DFT (PBEsol) gives the (100) surface of Cu2InAlS2Se2 (C2) (11.0 Å film) an ionization potential (IP) of 4.9 eV. N12 predicts that the (010) surface of ScPb2BiO6 (P21/c) (8.8 Å film) has an ionization potential (IP) of 5.7 eV. DFT (r2SCAN) predicts that a (100)-oriented surface of potassium hydrosulfide (KHS) (Cmcm) (9.3 Å film) has an ionization potential (IP) of 4.8 eV. HSEsol gives a 2D sheet of ordered W0.5Mo0.5S1.5Se0.5 (C2/m) (3 layers) (remark: doubtful) an ionization potential (IP) of 5.4 eV. DFT (PBEsol) predicts that the (11-20) surface of Ti2SnO6 (P-31m) (10.0 Å film) has an ionization potential (IP) of 7.5 eV. hybrid DFT (HSE06) predicts that the (010) surface of BaMgSi (Pnma) (9.5 Å film) has an ionization potential (IP) of 3.0 eV. DFT (r2SCAN) predicts that titanium replacing vanadium in a sheet of V2CdBr6 (1 in 10) has an ionization potential (IP) of 4.7 eV. DFT (r2SCAN) gives a (11-20)-oriented Cd2HgSe2Te surface (P3m1) (8.8 Å film) an ionization potential (IP) of 5.6 eV. hybrid DFT (HSE06) gives a (11-20)-oriented B3P2As surface (P3m1) (6.5 Å film) an ionization potential (IP) of 6.1 eV. optB86b-vdW gives a 2D sheet of AsS2 (C2) (3 layers) an ionization potential (IP) of 5.7 eV. HISS predicts that a (100)-oriented AcZnPO surface (P4/nmm) (18.3 Å film) has an ionization potential (IP) of 4.2 eV. DFT-LDA gives a 2D sheet of ordered GeS0.5Se0.5 (Pmc21) (3 layers) (remark: doubtful) an ionization potential (IP) of 4.6 eV. Experiment gives GeS0.5Se0.5 (alloy, Pnma) an ionisation energy of 5.6 eV (XPS).